Calculated properties

hexagonal Sn2Sc6As (P-62m, No. 189) / r2SCAN / ħω_p (intraband, unscreened): 2.14 eV / minimum unscreened plasma energy over polarizations: 1.67 eV / lowest plasmon excitation energy: 15.01 eV / opaque-surface solar absorptance α_sol: 52 % / T_vis of a 10 nm film: 32 % / width of the hyperbolic frequency range: 0.00 eV
tetragonal AgYTe2 (P-421m, No. 113) / r2SCAN+rVV10 shifted to the HSE06 gap / ordinary index n_o at 589 nm (E ⊥ c): 3.74 / index of refraction for c-polarized light (589 nm): 3.66
tetragonal AlPt9Hf2 (P4/mmm, No. 123) / r2SCAN / real dielectric function ε_1(633 nm): 15 / ε_2 at 633 nm: 33
Tutton salt K2Cu(SeO4)2·6H2O / r2SCAN / atomic volume: 11 A^3/atom; vs experimental value: volume = 11.05 Å³/atom (85 K, diffraction)